cobalt dibromide [I-42d, No. 122]
functional: r2SCAN+rVV10
modulus of rigidity (G): 9 GPa
tensile modulus: 23 GPa

Li4OF2 [R-3m], (0001) surface
functional: r²SCAN
surface energy γ: 0.28 J/m2

Zn2BeO3 [Cmc2_1, No. 36]
functional: r²SCAN
volume per atom: 9.8 Å³ per atom

BaSr2MoSe6 [P1, No. 1]
functional: r²SCAN
magnetization M: 0.00 μB/atom

Ca2Bi2(PO4)3Cl [P1, No. 1]
functional: r2SCAN+rVV10
E_f: -2.51 eV atom⁻¹

(112)-oriented VTe4 surface [P4/mcc, No. 124]
functional: r2SCAN+rVV10
surface energy γ: 0.35 J/m2

KNaNpO3 [Pmma, No. 51]
functional: r²SCAN
magnetization M: 0.00 μB/atom

(001)-oriented K2Mn7Fe4O20(OH)2 surface [C2/m, No. 12], alternative termination
functional: r2SCAN+U
remark: may be polar
surface energy γ: 0.97 J/m2

MnGaAlS4 [P3m1, No. 156]
functional: r2SCAN+rVV10
remark: with a gain too small to trust
magnitude of the spin-spiral wave vector q: 653 ° per nm
modulation period of the spiral spin structure: 6 Å
angle away from parallel or antiparallel alignment for the spiral's nearest rotating spins: 60 deg

Mn3Pd [Pmmn, No. 59]
functional: r²SCAN
magnetization M: 0.00 μB/atom

(10-17)-oriented Ti4Mo2Fe7 surface [R-3m, No. 166]
functional: r²SCAN
surface energy γ: 2.76 J/m2

NbMoO2 [Cmc2_1, No. 36]
functional: r²SCAN
calculated band gap Eg: 0.00 eV

W2MoN5 [Pc]
functional: r²SCAN
E_f: -0.46 eV atom⁻¹

zinc cobaltite [Fd-3m, No. 227], spin-unpolarized
functional: HSE
E_f: -1.47 eV atom⁻¹

YRu(BO3)2 [R-3, No. 148]
functional: r²SCAN
ρ: 4.85 g/cc
decomposition energy (negative if stable): 77 meV per atom
atomisation energy per atom: 6.50 eV atom⁻¹

BaTi2Te4 [P2/m], (100) surface
functional: r2SCAN+rVV10
surface energy γ: 0.38 J/m2

TlCd5O(OH)6F5 [Pm, No. 6]
functional: r2SCAN+rVV10
ρ: 5.99 g/cc
decomposition energy (negative if stable): 13 meV per atom
atomisation energy per atom: 3.56 eV atom⁻¹

Ti5As2 [Cmmm]
functional: r2SCAN+rVV10
magnetization M: 0.00 μB/atom

TcAg2Zn [P4/nmm, No. 129], spin-unpolarized
functional: r²SCAN
volume per atom: 15.7 Å³ per atom

GeMo2O6 [Pnnm, No. 58]
functional: r2SCAN+U
volume per atom: 10.8 Å³ per atom

ZrIr4S8 [P-3m1, No. 164]
functional: r2SCAN+rVV10
E_f: -0.68 eV atom⁻¹

Ge3Se7 [Cc, No. 9]
functional: r2SCAN+rVV10
volume per atom: 28.4 Å³ per atom

NdAlBi2 [I4_122, No. 98]
functional: r2SCAN+rVV10
remark: 4f moments left out
magnetization M: 0.00 μB/atom

LiCuVF7 [C2/c, No. 15]
functional: r2SCAN+U
volume per atom: 13.3 Å³ per atom

(210)-oriented Zn2Co3IrS8 surface [P4_332, No. 212], spin-unpolarized
functional: r²SCAN
surface energy γ: 1.18 J/m2

Zn2AuInO4 [R3m, No. 160], temperature: 300, doping: 20
functional: r²SCAN
Nv*K* for electrons (n = 10²⁰ cm⁻³, T = 300 K): 0.8
n-type power factor anisotropy at 300 K (best-axis peak over worst-axis value at the same doping): 1.4
Nv*K* for holes (p = 10²⁰ cm⁻³, T = 300 K): 11.8
peak σS² along the most favourable axis relative to σS² along the least favourable axis at equal p-type doping (300 K): 1000
two-signed Seebeck coefficient at 300 K: 0.0 μV/K

LaVF7 [P-1, No. 2]
functional: r2SCAN+U+rVV10
volume per atom: 11.7 Å³ per atom

BaSnN2 [P4/nmm, No. 129]
functional: r²SCAN
E_f: -0.36 eV atom⁻¹

YC3N5 [Pbca, No. 61]
functional: r2SCAN+rVV10
magnetization M: 0.00 μB/atom

Ba5Ta4O15 [P-3m1]
functional: HSE
calculated band gap Eg: 4.64 eV
experimental value: band gap = 3.98 eV (powder, UV-vis diffuse reflectance)

Co5Si10Bi2 [P-3m1, No. 164], spin-unpolarized
functional: r2SCAN+rVV10
ρ: 6.39 g/cc
atomisation energy per atom: 4.93 eV atom⁻¹
N(EF): 0.284 per eV per atom

chalcopyrite LiInSe2 [I-42d], gap: G0W0, wavelength: 589, thickness: 500
functional: r2SCAN with independent particles and G0W0's gap, at 589 nm
refractive index at 589 nm (for photon energies below the direct gap): 2.36
double refraction at 589 nm (if that is longer than the direct-gap wavelength): 0.010